SnSrCs₂GeSe₄ [Cm] by SevenNet-0 (machine-learned potential) -> E_f -1.07 eV atom⁻¹
U2NiHgSn2 [P-6m2] by PBEsol -> E_f 0.01 eV atom⁻¹
SnGe3Si6 [I-4m2] by MS1 -> E_f 0.09 eV atom⁻¹
VCuF₆ [R3̄] by WC -> E_f -2.42 eV atom⁻¹
chalcopyrite CdSiAs₂ by PBEsol -> E_f -0.10 eV atom⁻¹ [observed: formation enthalpy = -74.5 kJ/mol]
GaZnCoIr [F4̄3m] by RPA@r2SCAN (remark: doubtful: it includes the strain energy of another functional's geometry) -> E_f -0.28 eV atom⁻¹
CaV3O8 [P21/m] by PBEsol -> E_f -2.55 eV atom⁻¹
Ga8TeSe4S3 [P3m1] by PBEsol+D3 (remark: doubtful: it includes the strain energy of another functional's geometry) -> E_f -0.56 eV atom⁻¹
Au₃Sr [R3̄m] by RPA@r2SCAN -> E_f -0.48 eV atom⁻¹
ZnSnPbSe₃ [P2₁/m] by r²SCAN -> E_f -0.57 eV atom⁻¹
Sb₂Te₃ [P2₁/m] by r2SCAN+D4 -> E_f -0.06 eV atom⁻¹ [observed: Sb2Te3 (rhombohedral, R-3m): formation enthalpy = -56.5 kJ/mol (298 K)]
Ta3NbRu2 [C2/m] by OFR2 (remark: doubtful: it includes the strain energy of another functional's geometry) -> E_f -0.26 eV atom⁻¹
Ti2W3Ni [C2] by r²SCAN -> E_f 0.18 eV atom⁻¹
SnNiAuAg [P3m1] by PET-OMat-S (machine-learned potential) -> E_f 0.12 eV atom⁻¹
LiMgBN2 [I-4m2] by PET-OMAD-S (machine-learned potential) -> E_f -0.98 eV atom⁻¹
Cs₂SiF₆ [Fm3̄m] by r²SCAN -> E_f -3.43 eV atom⁻¹ [observed: formation enthalpy = -2801 kJ/mol (298 K)]
Sn2WMoS8 [P3m1] by LDA (remark: doubtful: it includes the strain energy of another functional's geometry) -> E_f -0.68 eV atom⁻¹
VTi₃O₈ [Pm] by MS1 (remark: doubtful: it includes the strain energy of another functional's geometry) -> E_f -3.00 eV atom⁻¹
VSn₂Se₄Te₂ [P3m1] by r2SCAN+rVV10 -> E_f -0.20 eV atom⁻¹
Ni₅Nb [F4̄3m] by LDA (remark: doubtful: it includes the strain energy of another functional's geometry) -> E_f -0.24 eV atom⁻¹
FeLaO₃ [R3̄c] by AM05 (remark: doubtful: it includes the strain energy of another functional's geometry) -> E_f -2.57 eV atom⁻¹ [observed: FeLaO3 (Pnma): formation enthalpy = -2.848 eV/atom (298 K)]
Y3ScIn4 [Im-3m] by PBEsol -> E_f -0.52 eV atom⁻¹
Ga₅In₂P₆Sb [R3m] by PET-OMAD-S (machine-learned potential) -> E_f -0.27 eV atom⁻¹
Hg₈Te₃Se₅ [Cm] by SOGGA (remark: doubtful: it includes the strain energy of another functional's geometry) -> E_f -0.07 eV atom⁻¹